Task: estimate the HSE result for GeS3SeSn in P3m1 (-1.5% (0001) biaxial strain).
Answer: calculated band gap 0.40 eV

Q: What does WC give for Ba2PCl in R-3m (-1.6% uniaxial strain along [11-20])?
A: The calculated band gap is 0.96 eV.

Task: estimate the WC result for CuAu-ordered AlGaN2 (under uniaxial strain of +3% in the [001] direction, other dimensions fixed).
Answer: calculated band gap 2.33 eV

Task: estimate the GGA-PBEsol result for Sn3N4 in I-43d (at 15 GPa).
Answer: calculated band gap 0.95 eV
When Sn3N4 (γ, spinel, Fd-3m) at ambient pressure is measured, the band gap is 1.55 eV.

Task: estimate the HSE result for MgF2 in Pa-3.
Answer: calculated band gap 9.33 eV
When MgF2 (P42/mnm) is measured, the band gap is 12.0 eV.

Task: estimate the HSE06@PBE result for Ga5AlAs6 in P3m1.
Answer: calculated band gap 1.03 eV

Q: What does GW (G₀W₀@PBE) give for MgZnSSe in P3m1 (+1.6% uniaxial strain along [0001])?
A: The calculated band gap is 3.05 eV.

Q: What does PBE0@PBE give for BiO6Pb2Ta in R-3?
A: The calculated band gap is 3.59 eV.

Task: estimate the r²SCAN result for GeO6Si2 in C2 (+2.4% (001) biaxial strain, out-of-plane dimension fixed).
Answer: calculated band gap 5.40 eV

Q: What does PBE+D3 give for MgN2Tl2 in R-3m?
A: The calculated band gap is 0.00 eV.

Task: estimate the GGA-PBE result for a sheet of Hf3S5Se.
Answer: calculated band gap 1.08 eV

Task: estimate the DFT-LDA result for CaSb2Zn2 in P-3m1 (+3% (0001) biaxial strain, out-of-plane dimension fixed).
Answer: calculated band gap 0.00 eV
Experimentally, unstrained CaSb2Zn2 (P-3m1) has a band gap of 0.26 eV (polycrystal, thermal gap from the Seebeck maximum).

Q: What does vdW-DF give for S2Se5TeTi3W in P3m1 (strained +4.5% in shear between [1-100] and [0001])?
A: The calculated band gap is 0.00 eV.

Q: What does r2SCAN+rVV10 give for a sheet of HfSe2Te2Ti?
A: The calculated band gap is 0.00 eV.

Task: estimate the HSE03 result for CdMg2O6Zn3 in R3 (ε_[0001] = -1.2%, uniaxial).
Answer: calculated band gap 2.73 eV

Task: estimate the DFT-LDA result for Br2CdCl2Zn in Cm (+1% (100) biaxial strain).
Answer: calculated band gap 2.99 eV